Calculated properties

TiSSe (P-3m1)
functional: PBE+D3(BJ)
a: 3.380 Å
c: 11.98 Å
D_calc: 4.454 g cm⁻³
average distance from each atom to its closest neighbor: 2.466 Å
mean spacing of neighbouring layers: 5.988 Å

InGaBi2 (P-4m2), Zn substituting for Ga, 25% Zn substitution
functional: GGA-PBEsol
a: 4.753 Å
c: 4.818 Å
avg. dopant–NN distance (12 neighbors): 3.375 Å
relative change in mean atomic volume: -0.756 %

Pd
functional: GGA-PBEsol
a: 3.881 Å
experiment: a = 3.89 Å (cubic)

GeSn2N4 (Pm), Al substituting for Sn (site 1 of 4), 25% Al substitution
functional: GGA-PBE
a: 8.384 Å
lattice parameter b: 3.280 Å
c: 8.410 Å
avg. dopant–NN distance (4 neighbors): 1.930 Å
relative change in mean atomic volume: -4.575 %

TiSiC2 (P3m1)
functional: GGA-PBEsol
a: 3.241 Å
c: 5.044 Å
D_calc: 3.617 g cm⁻³
average distance from each atom to its closest neighbor: 1.912 Å
separation of the closest pair of atoms: 1.879 Å

ζ′-Au5Sn (R32)
functional: DFT-LDA
a: 5.025 Å
c: 14.39 Å
experiment: a = 5.092, c = 14.333 Å (diffraction)

BSb, Ge substituting for B in a sheet, on 1 of 16 sublattice sites
functional: GGA-PBEsol
a: 3.720 Å
out-of-plane distance between the outermost atoms: 1.617 Å
avg. dopant–NN distance (3 neighbors): 2.645 Å
ΔA_atom/A_atom: 0.437 %

SiGe (Imm2)
functional: GGA-PBEsol
a: 3.929 Å
lattice parameter b: 6.788 Å
c: 6.803 Å

WMoTe4 (P-6m2), Sb substituting for W, on 1 of 4 sublattice sites
functional: rev-vdW-DF2
a: 3.532 Å
c: 14.55 Å
avg. dopant–NN distance (6 neighbors): 2.993 Å
relative change in mean atomic volume: 5.073 %

TiVAl2O6 (R-3)
functional: GGA-PBEsol
a: 4.958 Å
c: 14.12 Å

Mn2P (P-62m), Se substituting for P (site 1 of 2), 16.7% Se substitution
functional: GGA-PBE
a: 6.134 Å
c: 3.308 Å
avg. dopant–NN distance (9 neighbors): 2.523 Å
relative change in mean atomic volume: 2.799 %

YSc2N3 (C2/m)
functional: GGA-PBEsol
a: 5.651 Å
lattice parameter b: 9.769 Å
c: 3.246 Å